GFN1-xTB (tight binding) gives hexagonal B2NP [P-6m2] a V/N of 13.0 Å³ per atom.
DFT (r2SCAN) predicts that 2H-CuInO2 [P63/mmc] has a V/N of 13.7 Å³ per atom. Experiment gives CuInO2 (R-3m) a volume of 13.60 Å³/atom (diffraction).
PET-MAD-S 1.6 (machine-learned potential) predicts that MgPb2S2Se [Immm] (-2.4% biaxial strain in the (001) plane) has a V/N of 23.8 Å³ per atom.
DFT (LDA) predicts that SbGaP2 [P3m1] has a V/N of 24.6 Å³ per atom.
PET-OMAD-S+D3(BJ) (machine-learned potential) predicts that cubic barium hexaboride (BaB6) [Pm-3m] ((110) biaxial strain, ε = -1.2%) has a V/N of 10.5 Å³ per atom. In the lab, unstrained BaB6 (Pm-3m) shows a volume of 11.11 Å³/atom (diffraction).
DFT (PBE) gives orthorhombic zinc platinum oxide ZnPtO3 [Cmcm] a V/N of 10.8 Å³ per atom.
optB88-vdW predicts that hexagonal tin rhenium sulfide SnReS4 [P-6m2] has a V/N of 20.8 Å³ per atom.
DFT (PBEsol) predicts that Zr2Ti2NbN5 [Immm] (+1.5% biaxial strain in the (100) plane) has a V/N of 10.8 Å³ per atom.
PET-OMAD-S (machine-learned potential) gives In2GaAlSbAs3 [Pmm2] (-2% uniaxial strain along [010]) a V/N of 26.6 Å³ per atom.
PBE+D3(BJ) predicts that trigonal tungsten molybdenum sulfide WMoS4 [P-3m1] has a V/N of 17.3 Å³ per atom.
DFT (PBEsol) gives trigonal InGaPSb [P3m1] ((0001) biaxial strain, ε = -0.5%) a V/N of 26.7 Å³ per atom.
DFT (LDA) gives tetragonal copper tin oxide CuSnO2 [I4mm] a V/N of 14.9 Å³ per atom.
SevenNet-0 (machine-learned potential) gives SiC [Pmm2] (-1.2% biaxial strain in the (010) plane) a V/N of 10.6 Å³ per atom. Experimentally, unstrained SiC (R3m) has a volume of 10.33 Å³/atom (diffraction).
GFN1-xTB (tight binding) predicts that 2H-tungsten disulphide [P63/mmc] has a V/N of 17.1 Å³ per atom. Experiment gives it a volume of 17.68 Å³/atom (diffraction).
EAM (force field) gives tetragonal intermetallic Ni3Fe [I4/mmm] a V/N of 11.1 Å³ per atom. When Ni3Fe (Pm-3m) is measured, the volume is 11.14 Å³/atom (diffraction).
DFT (PBE) gives tetragonal TlInSSe [P4/mmm] a V/N of 25.3 Å³ per atom.